Computed values

When Na2BaSiS4 (#121) is calculated with DD-r²SCANH with spin-orbit coupling, the calculated E_g is 4.93 eV. When SrCuTeF (#129) is calculated with HSE06, the calculated E_g is 2.52 eV. We ran G0W0 with spin-orbit coupling on Sr3Ge2O7 (#139) and found that its calculated E_g is 4.01 eV. When HgZn3S4 (Pmn21) is calculated with HSE06, the calculated E_g is 2.41 eV. We ran HSE06 on TiGeO4 (#109) and found that its calculated E_g is 3.16 eV. We ran r²SCAN+rVV10 on NaGaTeSe (#24) and found that its calculated E_g is 2.18 eV. We ran r²SCAN+rVV10 on the yttrium nickel indium silicide Y4Ni2InSi4 (#12) and found that its calculated E_g is 0.00 eV. When MgZn2Te3 (Cc) is calculated with evGW0, the calculated E_g is 3.07 eV. When BiMg2O2(PO4) (#62) is calculated with HSE06, the calculated E_g is 5.08 eV. When tetragonal LaVO4 (I41/amd) is calculated with HSE06, the calculated E_g is 4.58 eV. Experimentally, LaVO4 (monoclinic monazite, P21/c) has a band gap of 3.4 eV (powder, 300 K, diffuse reflectance). We ran HSE06 on Lu2Ge2O7 (#12) and found that its calculated E_g is 5.74 eV. We ran r²SCAN+rVV10 on Ba2AsCl (#166) and found that its calculated E_g is 1.28 eV. We ran r²SCAN+rVV10 on Hg4TeSe2S (I-42m) and found that its calculated E_g is 0.00 eV. We ran HSE06 on Bi3Mo2AsO12 (#1) and found that its calculated E_g is 3.24 eV. We ran HSE06 on the lithium magnesium aluminum hydride LiMgAlH6 (#150) and found that its calculated E_g is 4.54 eV. When the magnesium cadmium telluride Mg4CdTe5 (#160) is calculated with HSE06, the calculated E_g is 2.53 eV. We ran r2SCAN on SmGa3(BO3)4 (#155) (remark: 4f levels left out) and found that its calculated E_g is 5.48 eV. When VS4I (#2) is calculated with HSE06, the calculated E_g is 0.00 eV. When Aurivillius-phase BaBi2Nb2O9 is calculated with HSE06, the calculated E_g is 2.86 eV. In experiments on it, the band gap is 3.2 eV (powder, UV-visible absorption). When KInS2 (P63/mmc) is calculated with r²SCAN+rVV10, the calculated E_g is 2.55 eV. When Cr3GaN (P-4m2) is calculated with r2SCAN, the calculated E_g is 0.00 eV. When β-Ga is calculated with r2SCAN, the calculated E_g is 0.00 eV. Experiment gives Ga (C2/c) a band gap of 0 eV (β, a metal, no gap). When SrGeTeO6 (#149) is calculated with an optimally tuned hybrid with spin-orbit coupling, the calculated E_g is 6.32 eV. We ran DD-RSH-CAM with spin-orbit coupling on Sn(SO4)2 (C2/c) and found that its calculated E_g is 7.94 eV.